Simulation summary

DFT-PBE predicts that NaReS4 in I41/amd has a hole mass (harmonic mean over directions) of 0.674 m_e.

DFT-PBEsol gives Ir₂NbO₈V in Imm2, No. 44 a density of 8.458 g/cm³, a mean distance to the nearest neighbour of 1.916 Å, a lattice constant a of 6.608 Å, a lattice constant b of 6.737 Å, a lattice constant c of 5.788 Å and a mean distance from the V site to its 6 nearest neighbours of 1.925 Å.

DFT-PBE gives cesium manganese triiodide (CsMnI₃) in P6₃/mmc, No. 194 (under biaxial strain of -2.4% in the (0001) plane) a volume of 40.6 Å³ per atom. Measurements on unstrained CsMnI3 (P63/mmc) find a volume of 40.42 Å³/atom (diffraction).

SevenNet-0 (machine-learned potential) predicts that InO₃Sc in R32, No. 155 ((0001) biaxial strain, ε∥ = +2%, ε⊥ = 0) has an energy relative to the unstrained cell of 12.18 meV/atom and a mean in-plane stress, positive in tension of 7.436 GPa.

DFT-PBEsol gives cubic perovskite europium(II) titanate (under biaxial strain of +1.2% in the (110) plane) a density of 6.948 g/cm³, a mean distance to the nearest neighbour of 2.102 Å, a shortest distance from Ti to its first shell of neighbours of 1.942 Å, a longest distance from Ti to its first shell of neighbours of 1.963 Å and a strain normal to the (110) plane of -0.896 %. Experimentally, unstrained EuTiO3 (perovskite type, Pm-3m) has a density of 6.952 g/cm³ (X-ray cell volume).

rSCAN gives zinc-blende magnesium selenide a calculated band gap of 3.29 eV. Experiment gives it a band gap of 4.0 eV (zincblende).

EAM (force field) gives CoFeNi₂ in R3m, No. 160 (under 1.5 GPa) a volume of 11.2 Å³ per atom.

DFT-PBEsol gives AlCoNbNi in Pmmm, No. 47 a lowest optical phonon at the zone centre (negative if imaginary) of -51.36 cm⁻¹.